Simulation summary

DFT-r2SCAN gives ordered W₀.₅Mo₀.₅SSe (space group No. 187) a harmonic mean of the directional hole effective masses of 0.717 m_0.
DFT-PBE gives tetragonal O₃PbTi (space group No. 99) (+1.2% uniaxial strain along [100]) a minimum optical phonon frequency ω_min at the Γ point (imaginary modes negative) of 94.22 cm⁻¹, an orientationally averaged electronic relative permittivity ε_r,∞ of 6.171 and a long-wavelength refractive index n_∞ averaged over polarisation directions of 2.484. When unstrained O3PbTi (P4mm) is measured, the electronic permittivity is 6.25. When unstrained O3PbTi (tetragonal, P4mm) is measured, the refractive index is 2.75 (at 589 nm).
DFT-PBE gives β-cristobalite O₂Si (space group No. 122) (at 2.5 GPa) a static relative permittivity of 4.0. As measured, O2Si (phase not stated) at ambient pressure has a static permittivity of 4 (298 K).
AM05 predicts that rock salt LaN has a bulk modulus K of 128 GPa. In the lab, LaN (Fm-3m) shows a bulk modulus of 135 GPa (rocksalt (B1), powder, 300 K, high-pressure XRD).
rev-vdW-DF2 predicts that AlB3N4 (space group P-6m2) (at 8 GPa) has a volume per atom of 8.4 Å³ per atom.
DFT-PBEsol predicts that Al6PAs2Sb3 (space group P3m1) (+2.25% biaxial strain in the (0001) plane) has a volume per atom of 26.4 Å³ per atom.
LAK predicts that the lead cadmium telluride Pb₅CdTe₆ (space group No. 12) (+4.5% uniaxial strain along [010]) has a volume per atom of 37.7 Å³ per atom.
LAK gives the lead indium tantalum oxide Pb₂InTaO₆ (space group No. 87) (remark: doubtful: it includes the strain energy of another functional's geometry) a formation energy of -2.24 eV/atom.
DFT-r2SCAN gives the thallium cobalt oxide TlCoO₂ (space group No. 33) a maximum local spin moment of 2.630 μB.
DFT-r2SCAN gives body-centered cubic Nb a volume per atom of 18.0 Å³ per atom. Measurements on it find a volume of 17.98 Å³/atom (diffraction).
DFT-PBEsol predicts that Pd₄ZnPb intermetallic (space group No. 187) (remark: doubtful: it includes the strain energy of another functional's geometry) has a formation energy of -0.25 eV/atom.
r2SCAN+D3(BJ) predicts that ordered Ga₀.₆₂₅Al₀.₃₇₅Se (space group No. 156) (+2% biaxial strain in the (0001) plane) has a lattice strain Δd/d_0 of the (0001) planes of -1.126 %.
r2SCAN+D3(BJ) predicts that the copper gallium oxide CuGaO₂ (space group No. 107) (at 4 GPa) has a Fermi velocity averaged over the Fermi surface of 3.794 10⁵ m/s.
PET-OMat-S (machine-learned potential) gives the magnesium vanadium nitride Mg₄VN₄ (space group No. 215) a minimum optical phonon frequency ω_min at the Γ point (imaginary modes negative) of 165.9 cm⁻¹.
DFT-PBE predicts that a sheet of TiSnS2Se2 (+3% biaxial strain in its plane) has a mean nearest-neighbour (NN) spacing of 2.574 angstrom, a vertical distance between the top and bottom atoms of 3.144 angstrom, a minimum first-shell distance around Ti of 2.476 angstrom and a longest Ti–X distance (X = first-shell neighbor) of 2.663 angstrom.
SevenNet-l3i5 (machine-learned potential) gives the iron silicide FeSi (space group No. 198) (on the lattice of RuSi) an isotropic aggregate V_P of 4.175 km/s, a S-wave velocity of the polycrystalline material of 2.834 km/s and a Debye temperature from elastic constants of 387.4 K. Experimentally, unstrained FeSi (B20, P213) has a Debye temperature of 680 K (from elastic constants).
DFT-r2SCAN predicts that the hafnium platinum silicide HfPt₃Si₄ (space group No. 6) (+2.4% uniaxial strain along [100]) has a volume per atom of 16.1 Å³ per atom.
DFT (LDA) predicts that h-BN (space group P63/mmc) (-4.5% biaxial strain in the (0001) plane) has a volume per atom of 7.9 Å³ per atom. In experiments on unstrained BN (P63/mmc), the volume is 9.04 Å³/atom (diffraction).
PET-MAD-S 1.6 (machine-learned potential) gives the zirconium niobium nitride Zr₂Nb₃N₅ (space group No. 166) a minimum optical phonon frequency ω_min at the Γ point (imaginary modes negative) of -79.97 cm⁻¹.
rev-vdW-DF2 gives ordered CdPbS₁.₅Se₀.₅ (space group No. 156) a formation energy of -0.57 eV/atom.
DFT-r2SCAN gives O₇SeVZn₂ (space group No. 4) a maximum local spin moment of 0.340 μB.
DFT-PBEsol gives rhombohedral LaAlO3 (space group R-3c) a volume per atom of 10.8 Å³ per atom. In experiments on LaAlO3 (R-3c), the volume is 11.05 Å³/atom (diffraction).
PET-OMat-S+D3(BJ) (machine-learned potential) predicts that 4H-SZn (+1.6% biaxial strain in the (0001) plane) has a strain energy E_s of 4.661 meV per atom and a mean in-plane normal stress in the tension-positive convention of 2.380 GPa.
DFT-r2SCAN predicts that the barium calcium tungsten oxide Ba₂CaWO₆ (space group No. 87) (-1.5% biaxial strain in the (110) plane) has a strain energy E_s of 6.332 meV per atom and a mean in-plane normal stress in the tension-positive convention of -4.366 GPa.